PBE+D3(BJ) predicts that a neutral Se-on-Si antisite in SiSe2 [Ibam] (36-atom cell, Si-rich) has an energy of formation of 3.18 eV.

PBE gives a sheet of HfZrSeO5 (remark: doubtful) an EA of 4.20 eV.

r2SCAN+D3(BJ) predicts that a two-dimensional crystal of MoS₂Se₂W [#8] (2 monolayers) has a calculated bandgap of 1.27 eV. Measurements on MoS2Se2W (alloy, P63/mmc) find an optical gap of 1.74 eV (nanostructure, UV-Vis absorbance).

PBEsol gives the (0001) surface of α-quartz SiO2 [P3221] (10.9 Å film) an EA of 4.65 eV. Measurements on SiO2 (phase not stated) find an electron affinity of 0.9 eV.

PBEsol predicts that the (112̄0) surface of AsCd₂I [#160] (6.7 Å thick layer) has a surface energy per unit area of 0.23 J m⁻².

PBE+D3(BJ) predicts that a sheet of GaNbS2Se2 [Pm] (1 layer) has a vacuum work function of 5.50 eV.

vdW-DF-cx predicts that F₆Mg₂NaRb [#123] has a calculated bandgap of 6.55 eV.

r²SCAN gives the (100) surface of Ru3Pt [Imm2] (8.1 Å film) a vacuum work function of 4.75 eV.